Task: estimate the DFT (PBEsol) result for Nb6InSn (Pm-3).
Answer: mass density 9.062 g/cm^3, mean NN distance 2.674 Å, cell length a 5.253 Å and average distance from the Sn site to its 12 nearest neighbors 2.928 Å

Task: estimate the DFT (PBEsol) result for titanium tin oxide (TiSnO$_{4}$) (Pnc2) (uniaxially strained by -0.8% along [010]) (remark: doubtful).
Answer: harmonic average of the effective mass of holes over crystal directions 1.706 mₑ

Task: estimate the MACE-MPA-0 (machine-learned potential) result for ErAuAl intermetallic (F-43m).
Answer: volume per atom 24 A^3/atom

Q: What does DFT (PBEsol) give for AuNi$_{3}$Sn$_{4}$ intermetallic (P2/m)?
A: The mass density is 9.767 g/cm^3, the mean NN distance is 2.550 Å, the cell length a is 5.117 Å, the unit cell dimension b is 4.006 Å, the c is 7.032 Å and the conventional-cell β is 90.81 deg.

Task: estimate the HSE06 hybrid DFT result for ZrSnS2Se2 (Pm).
Answer: calculated band-gap energy 0.0 eV

Task: estimate the PBE+D3(BJ) result for ilmenite-type CdSnO$_{3}$.
Answer: ΔE (vs. R32 phase) -41.12 meV/atom

Q: What does DFT (PBEsol) give for magnesium aluminum nitride (Mg$_{3}$Al$_{2}$N$_{4}$) (C2/c)?
A: The calculated band-gap energy is 2.8 eV.

Task: estimate the SevenNet-l3i5 (machine-learned potential) result for PtNi$_{3}$Al$_{4}$ intermetallic (Pm).
Answer: volume per atom 13 A^3/atom

Q: What does PET-MAD-S 1.6 (machine-learned potential) give for Na$_{2}$NCl (P-6m2)?
A: The C$_{11}$ is 25.03 GPa, the C$_{12}$ is 37.11 GPa, the C$_{13}$ is 4.46 GPa, the C$_{33}$ is 58.87 GPa and the C$_{44}$ is 9.83 GPa.

Q: What does r2SCAN meta-GGA give for cubic perovskite AgTaO$_{3}$ (-2% isotropic strain within the (001) plane)?
A: The electron effective mass is 0.36 mₑ.

When Zr2Al3C4 (P63/mmc) is measured, a = 3.34 Å (film, in-plane X-ray diffraction). When Zr2Al3C4 (P63mc) is measured, the density is 4.73 g/cm³ (ceramic).
Q: What does r2SCAN meta-GGA give for zirconium aluminum carbide (Zr$_{2}$Al$_{3}$C$_{4}$) (P6$_{3}$/mmc)?
A: The mass density is 4.792 g/cm^3, the mean NN distance is 2.109 Å, the cell length a is 3.349 Å, the c is 22.23 Å and the average distance from the Zr site to its 6 nearest neighbors is 2.408 Å.

Task: estimate the r2SCAN meta-GGA result for GeBiSbTe4 (I-4m2, No. 119).
Answer: ΔE$_{f}$ 0.0 eV/atom